Simulation summary

Q: What does BSE on r2SCAN give for Rb3YF6 (Fm-3m, no. 225)?
A: The F K-edge linear dichroism is 0.00 Mb and the energy of the first F K-edge peak below the conduction band minimum (BSE) is 1.5 eV.

Task: estimate the r²SCAN result for PdTe5 (P2/m, no. 10).
Answer: average interband ε2 from 800 to 2500 nm 58.9, mean absorption cross section per unit volume of a small sphere in water at wavelengths from 700 to 1350 nm 2.3 μm² per μm³ and mean absorption cross section per unit volume of a small sphere in water at wavelengths from 400 to 700 nm 13.8 μm² per μm³

Task: estimate the r²SCAN result for Sc3GeSe2(105) surface (Immm, no. 71).
Answer: surface formation energy 0.74 J m⁻²

Task: estimate the r2SCAN+rVV10 result for Ag2ZnSnTe3Se (Cm, no. 8).
Answer: ΔHf -0.25 eV atom⁻¹

Task: estimate the HSE result for Hg2ZnS3 (Cc, no. 9).
Answer: calculated Eg (direct) 1.16 eV, calculated density 6.57 g/cm3 and formation energy with respect to competing phases 9 meV atom⁻¹

Task: estimate the r²SCAN result for the (10-1) surface of AlV3O9 (C2/c).
Answer: surface formation energy 0.58 J m⁻²

Task: estimate the r2SCAN+rVV10 result for SrPdSnSb(131) surface (Cmcm, no. 63).
Answer: workfunction 3.93 eV

Q: What does phonons alone in r2SCAN, at 300 K give for Ag (Fm-3m)?
A: The 300 K mean free path of conduction electrons is 49.2 nm and the phonon-limited electrical resistivity at 300 K (r2SCAN, including any spin-orbit correction) is 1.78 uOhm cm.

Q: What does r²SCAN give for Cs2N2F (C2/m, no. 12)?
A: The maximum local moment m_max is 0.11 μB and the saturation magnetisation μ_0M_s is 0.00 T.

Q: What does r²SCAN give for PdAsS (P213, no. 198)?
A: The ΔHf is -0.41 eV atom⁻¹.

Q: What does r²SCAN give for Ti5CN4(10-17) surface (R-3m, no. 166)?
A: The workfunction is 2.93 eV.

Q: What does r²SCAN give for NbPd6Au(001) surface (P4/mmm, no. 123)?
A: The surface formation energy is 1.42 J m⁻².

Q: What does Meep, on r2SCAN+U with the gap of HSE06 give for calcium manganate (R-3, no. 148)?
A: The extinction ratio of the wire-grid polariser at a wavelength of 193 nm is 35.5 dB and the transmittance of the wire-grid polariser at a wavelength of 193 nm is 29 %.

Task: estimate the evGW0 result for TiSn4O10 (P-1, no. 2).
Answer: calculated VBM–CBM gap 4.27 eV

Task: estimate the HSE result for HoCrO4 (I41/amd).
Answer: ΔHf -2.59 eV atom⁻¹

Task: estimate the r²SCAN result for PbSb2O6-type calcium metaantimonate (P-31m, no. 162).
Answer: atomic volume 13.4 A^3/atom
Measurements on CaSb2O6 (P-31m) find a volume of 13.27 Å³/atom (294 K, diffraction).

Task: estimate the an optimally tuned hybrid (PBE-based) result for Cd3Zr2O7 (Cmc21, no. 36).
Answer: tuned short-range exact-exchange mixing parameter 22.9 % and WF spread Ω for the orbital used to tune the hybrid 1.69 Å²

Task: estimate the r²SCAN result for MgZnSnO4 (Imma, no. 74).
Answer: net spin moment 0.00 Bohr magnetons per atom

Q: What does r²SCAN give for LiNb2O5 (P-1, no. 2)?
A: The atomic volume is 11.4 A^3/atom.

Q: What does r²SCAN give for KCuZrSe3(010) surface (Cmcm, no. 63)?
A: The ionization potential is 2.06 eV.

Task: estimate the HSE result for ScIn3S6 (I41/amd, no. 141).
Answer: calculated Eg (direct) 1.88 eV, calculated density 4.08 g/cm3 and formation energy with respect to competing phases 20 meV atom⁻¹

Q: What does r²SCAN give for CdGaAsS (R3m, no. 160)?
A: The r2SCAN-BTE κl ∥ a at 300 K is 14.61 W/mK, the lattice contribution to the thermal conductivity along b at 300 K (Boltzmann transport, r2SCAN meta-GGA) is 14.61 W/mK, the lattice thermal conductivity κL in the c direction at 300 K from the phonon BTE with the r2SCAN functional is 12.09 W/mK, the phonon mean free path at 50% cumulative lattice thermal conductivity at 300 K (BTE, r2SCAN) is 108.2 nm, the average lattice thermal conductivity κL at 300 K without isotope scattering (Boltzmann transport equation, r2SCAN) is 14.23 W/mK and the four-phonon contribution to the total scattering rate of heat-carrying phonons at 300 K (BTE, r2SCAN) is 15.6 %.

Task: estimate the Eliashberg theory (on r2SCAN's linear response, with PBEsol's spin-orbit correction) result for In5Te6 (R-3m, no. 166) (spin-orbit: if heavy).
Answer: superconducting critical temperature Tc (isotropic Migdal–Eliashberg, r2SCAN, with any spin–orbit coupling correction) 2.3 K, Tc (anisotropic Eliashberg, r2SCAN, any SOC correction included) 2.4 K, λep 0.82, electron-phonon-coupling-weighted log-average phonon energy 5.6 meV, Sommerfeld coefficient γ (r2SCAN, SOC-corrected where applicable) 13.57 mJ/(mol K²) and intrinsic London penetration depth from r²SCAN, with any correction for spin-orbit coupling 67 nm

Task: estimate the HSE result for Si2Se (Cmcm).
Answer: calculated Eg (direct) 0.57 eV and calculated electronic band gap Eg with SOC included 0.56 eV

Task: estimate the r2SCAN+rVV10 result for SrCuScTe3 (Cmcm).
Answer: r2SCAN-BTE κl ∥ a at 300 K 2.76 W/mK, lattice contribution to the thermal conductivity along b at 300 K (Boltzmann transport, r2SCAN meta-GGA) 1.06 W/mK, lattice thermal conductivity κL in the c direction at 300 K from the phonon BTE with the r2SCAN functional 1.29 W/mK, phonon mean free path at 50% cumulative lattice thermal conductivity at 300 K (BTE, r2SCAN) 12.9 nm, average lattice thermal conductivity κL at 300 K without isotope scattering (Boltzmann transport equation, r2SCAN) 1.71 W/mK and four-phonon contribution to the total scattering rate of heat-carrying phonons at 300 K (BTE, r2SCAN) 13.4 %

Q: What does r²SCAN give for the (0001) surface of Ge5Te6 (R-3m)?
A: The workfunction is 4.93 eV.

Task: estimate the r2SCAN+U result for CaV3O8 (P21/m, no. 11).
Answer: atomic volume 12.4 A^3/atom

Q: What does r2SCAN with the coupling to phonons give for YAuZn4 (P-6m2, no. 187)?
A: The Sommerfeld constant γ from r2SCAN is 7.68 mJ/(mol K²).

Task: estimate the r²SCAN result for GdV2O4 (I41/amd, no. 141).
Answer: phonon mean free path at 50% cumulative lattice thermal conductivity at 300 K (BTE, r2SCAN) 31.6 nm, four-phonon contribution to the total scattering rate of heat-carrying phonons at 300 K (BTE, r2SCAN) 7.6 % and proportion of κ_lat remaining with grain-boundary scattering in 50 nm grains at 300 K (r²SCAN meta-GGA) 60.9 %

Q: What does r²SCAN give for Tb2Co3Ge5(011) surface (Ibam, no. 72)?
A: The workfunction is 4.06 eV.

Q: What does r²SCAN give for Al2TeS2 (I41md)?
A: The electronic contribution to the dielectric constant is 5.20.

Q: What does r²SCAN give for Mn4Al11 (P-1)?
A: The net spin moment is 0.15 Bohr magnetons per atom.